First-principles data

tetragonal ZnCd4In2S8 (zinc cadmium indium sulfide) (I-4m2) by PBEsol+D3 (remark: doubtful: it includes the strain energy of another functional's geometry) => ΔH_f -0.69 eV/atom
tetragonal MgAg2SnS4 (magnesium silver tin sulfide) (P-42m) by r2SCAN+D3(BJ) (remark: doubtful: it includes the strain energy of another functional's geometry) => ΔH_f -0.70 eV/atom
PtGe (P4/nmm) by DFT-HSE06 => ΔH_f -0.52 eV/atom [experiment: PtGe (Pnma): formation enthalpy = -90.79 kJ/mol, or -0.4705 eV/atom (direct synthesis calorimetry)]
monoclinic Sr2MgPbS4 (strontium magnesium lead sulfide) (P2/m) by DFT-r2SCAN => ΔH_f -1.75 eV/atom
HfZr3CN3 (P3m1) by SevenNet-l3i5 (machine-learned potential) => ΔH_f -1.46 eV/atom
trigonal Rb2SnH6 (rubidium tin hydride) (P-3m1) by RPA@r2SCAN => ΔH_f -0.04 eV/atom
tetragonal Mg-Rh-Cu compound Mg4RhCu (I422) by DFT-HSE06 => ΔH_f -0.35 eV/atom
hexagonal Li6AsBi (P-6m2) by DFT-PBEsol => ΔH_f -0.61 eV/atom
BaHfP2 (R-3m) by DFT-r2SCAN => ΔH_f -1.32 eV/atom
V4MoW3 (Fmmm) by optB86b-vdW (remark: doubtful: it includes the strain energy of another functional's geometry) => ΔH_f -0.07 eV/atom
NbRu3 (I4/mmm) by optB88-vdW => ΔH_f -0.08 eV/atom
tetragonal KRbRuO2Cl4 (I-4m2) by DFT-PBEsol => ΔH_f -1.28 eV/atom
trigonal Ca-La-Au-Cu compound CaLaAuCu (P3m1) by PET-OMat-S (machine-learned potential) => ΔH_f -0.37 eV/atom
tetragonal Pt-Ni-Co-Al compound PtNiCoAl3 (P4mm) by AM05 => ΔH_f -0.72 eV/atom
rhombohedral Li-Ag compound LiAg (R-3m) by DFT (LDA) => ΔH_f -0.17 eV/atom
trigonal Li2BaCaSb2 (lithium barium calcium antimonide) (P-3m1) by DFT-PBEsol => ΔH_f -0.98 eV/atom
monoclinic Au2CdSiSe3Te (Cm) by TPSS (remark: doubtful: it includes the strain energy of another functional's geometry) => ΔH_f -0.14 eV/atom
rhombohedral SnSi13 (tin silicide) (R3m) by DFT-HSE06 (remark: doubtful: it includes the strain energy of another functional's geometry) => ΔH_f 0.06 eV/atom
orthorhombic GaBiO4 (gallium bismuth oxide) (Cmmm) by DFT-r2SCAN => ΔH_f -1.38 eV/atom
hexagonal Mo4GeSn3 (P-6m2) by MACE-MPA-0 (machine-learned potential) (remark: doubtful: it relaxed to a cell whose proportions differ from the given one's by over 8%) => ΔH_f 0.23 eV/atom
trigonal Cd3HgBi4As4 (cadmium mercury bismuth arsenide) (P3m1) by MACE-MPA-0 (machine-learned potential) => ΔH_f 0.06 eV/atom
orthorhombic Al2AsSb (Pmm2) by LAK (remark: doubtful: it includes the strain energy of another functional's geometry) => ΔH_f -0.37 eV/atom
rhombohedral GeBi2Te4 (R3m) by r2SCAN+rVV10 => ΔH_f -0.18 eV/atom [experiment: GeBi2Te4 (R-3m): formation enthalpy = -114 kJ/mol]
rhombohedral Pb4CdSe2Te3 (R3m) by PET-OMat-S (machine-learned potential) => ΔH_f -0.44 eV/atom
Sc2N (R-3m) by DFT (LDA) => ΔH_f -1.60 eV/atom
trigonal In6PAs4Sb (P3m1) by MS1 => ΔH_f -0.20 eV/atom
hexagonal Zr6Zn2P (zirconium zinc phosphide) (P-62m) by DFT-r2SCAN => ΔH_f -0.53 eV/atom
rhombohedral Sn2Zn2SSe3 (R3m) by r2SCAN+rVV10 => ΔH_f -0.52 eV/atom
tetragonal Hf-Au-In compound HfAuIn (P4/nmm) by TM => ΔH_f -0.32 eV/atom
cubic CoPt3Si8 (cobalt platinum silicide) (Pm-3m) by DFT-r2SCAN => ΔH_f -0.44 eV/atom
trigonal Be3Hg2ZnTe6 (beryllium mercury zinc telluride) (P3m1) by DFT-r2SCAN => ΔH_f -0.31 eV/atom
tetragonal Ba2SrInO (barium strontium indium oxide) (P4/mmm) by DFT-r2SCAN => ΔH_f -1.41 eV/atom